The (114) facet of Ba3Au4Sn4 (space group Immm) was studied in r2SCAN, where its workfunction equals 3.23 eV. Within r2SCAN, BaSi4O9 (space group P321) is found to have a cutoff MFP giving half of the total lattice thermal conductivity at 300 K by the BTE with the r2SCAN meta-GGA of 20.2 nm and a four-phonon contribution to the total scattering rate of heat-carrying phonons at 300 K (BTE, r2SCAN) of 5.0 %. elemental silicon (Si) was studied in r2SCAN, where its atomic volume equals 20.1 Å^3/atom. Experiment gives it a volume of 20.02 Å³/atom (diffraction). Within Eliashberg theory (on r2SCAN's linear response, with PBEsol's spin-orbit correction), YHfPt6 (space group P4/mmm) is found to have a r2SCAN electronic specific heat coefficient γ, including any spin-orbit correction of 10.28 mJ/(mol K²), an anisotropic Eliashberg Tc with the r2SCAN functional (incl. SOC correction, if any) of 0.0 K, an electron-phonon coupling strength of 0.19, a superconducting transition temperature from isotropic Eliashberg theory of 0.0 K, a λ⟨ω²⟩ (r2SCAN, with any SOC correction) of 34 meV² and an α²F-weighted log-average phonon energy from r2SCAN, including any correction for SOC of 11.9 meV. Within r2SCAN, TaIr2 (space group Cmcm) (remark: the magnetic order is undecided) is found to have a highest magnetic moment on any atom of 0.15 μB, a μ_0M of 0.05 T, an absolute DOS spin polarization at E_F of 31 % and a ferromagnetic stabilization energy relative to the lowest competing magnetic order of 1.2 meV per magnetic atom. BiPt2Te3 (space group P-3m1) (wavelength: 633, thickness: 10) was studied in r2SCAN+rVV10, where its smallest principal plasma frequency ħω_p equals 3.89 eV, its intermediate-to-maximum principal plasma frequency ratio equals 1, its optical reflectivity at a wavelength of 633 nm equals 57 %, its localized surface plasmon resonance quality factor −ε_1/ε_2 at 633 nm equals 0.12, its lightness in CIE L*a*b* colour space equals 81 and its a* (+ red, − green) equals -1. Within a photodiode's simulation (drift-diffusion, with HSE06's gap and AMSET on r2SCAN's bands), Ba2OTe (space group P4/nmm) is found to have a photodiode f_3dB of 8.27 GHz, a bandwidth × quantum efficiency of 7.04 GHz, a J_sat of 3679.8 A/cm² and a QE (λ = 405 nm) of 85 %. Gd3GaO6 (space group R-3) (temperature: 300, mass of: Ga, mass: 114.8) was studied in Boltzmann equation in r2SCAN, with Ga's mass set to 114.8 (remark: without scattering by spins), where its b-axis lattice thermal conductivity at 300 K (BTE, r2SCAN) with the atomic mass of one element changed equals 6.32 W/m·K and its c-axis lattice thermal conductivity at 300 K from the Boltzmann transport equation in r2SCAN with the atomic mass of one element altered equals 5.40 W/m·K. Within r2SCAN, MnFe4SiB2 (space group I4/mcm) is found to have a computed band gap of 0.00 eV. Within HSE06, NaPt2Se3 (space group P6_3mc) is found to have an a-axis lattice thermal conductivity at 300 K (BTE, HSE06) of 3.41 W/m·K, a κ_L along b at 300 K (BTE, HSE06) of 3.41 W/m·K, a lattice part of the thermal conductivity parallel to c at 300 K (Boltzmann transport theory, HSE06 hybrid DFT) of 0.32 W/m·K, a phonon mean free path at 50% cumulative lattice thermal conductivity at 300 K (BTE, HSE06) of 34.9 nm, a Tr(κ_L)/3 of the isotope-pure crystal at 300 K from the phonon Boltzmann equation with HSE06 of 2.44 W/m·K and a fractional four-phonon scattering rate Γ_4/Γ_tot of heat-carrying phonons at 300 K from the HSE06 Boltzmann transport equation (BTE) of 10.4 %. mercuric molybdate (HgMoO4) (space group C2/c) was studied in HSE06, where its computed minimum direct energy gap equals 3.74 eV. Within r2SCAN, Zr2InC MAX phase is found to have an atomic volume of 18.4 Å^3/atom. Within r2SCAN, the (111) facet of CaPrSi3 (space group P2_1/m) is found to have a surface formation energy of 0.77 J m-2. Ba3Al3NbSi2O14 (space group P321) was studied in r2SCAN, where its highest principal lattice thermal conductivity (LTC) at 300 K from an r2SCAN phonon BTE calculation equals 4.45 W/m·K. SrAg4Ge2 (space group Cmmm) was studied in r2SCAN, where its theoretical density equals 7.74 g cm⁻³, its E_hull (compound itself excluded from the hull) equals 35 meV per atom, its cohesion energy equals 3.23 eV/atom and its D(E_F) equals 0.33 per eV per atom. Within r2SCAN with independent particles and HSE06's gap, where absorption reaches 1 per μm, GaGeO3 (space group P-31m) (gap: HSE06, wavelength: 220, thickness: 500) (remark: by direct transitions alone, 0.12 eV above the indirect gap) is found to have a photon energy at α = 1 × 10⁴ cm⁻¹ of 4.03 eV.